DFT results

* Al₂GaN₃ (P3m1): PBEsol Debye temperature from elastic constants 776.2 K
* Pb3Si (P-4m2): PBEsol Debye temperature from elastic constants 111.6 K
* anatase (titania): Buckingham (force field) Debye temperature from elastic constants 577.8 K [experimental value: TiO2 (rutile, P42/mnm): Debye temperature 780.1 K (298 K, from elastic constants, Hill average of single-crystal elastic constants, ultrasonic pulse)]
* In₃GaAl₂Sb₆ (Cm): SevenNet-l3i5+D3(BJ) (machine-learned potential) Debye temperature from elastic constants 174.0 K
* ordered InP₀.₅As₀.₅ (Pca2₁): PET-MAD-S 1.6 (machine-learned potential) Debye temperature from elastic constants 272.9 K
* Sr₂HfSnO₆ (P4/m): PBEsol Debye temperature from elastic constants 514.8 K
* marcasite-type ruthenium diphosphide (Pnnm): PBEsol Debye temperature from elastic constants 656.0 K
* face-centered cubic rhodium metal: LDA Debye temperature from elastic constants 528.1 K [experimental value: Debye temperature 478 K (from the low-temperature heat capacity, on a sample of 99.98% purity)]
* ordered Si₀.₁Ge₀.₉ (Imm2): GFN1-xTB (tight binding) Debye temperature from elastic constants 312.6 K
* KCuO (P4/mmm): PBE Debye temperature from elastic constants 327.2 K
* ScAlO3 (R3c): PBEsol Debye temperature from elastic constants 779.9 K
* YGa₂InN₄ (P2/m): PBEsol Debye temperature from elastic constants 408.5 K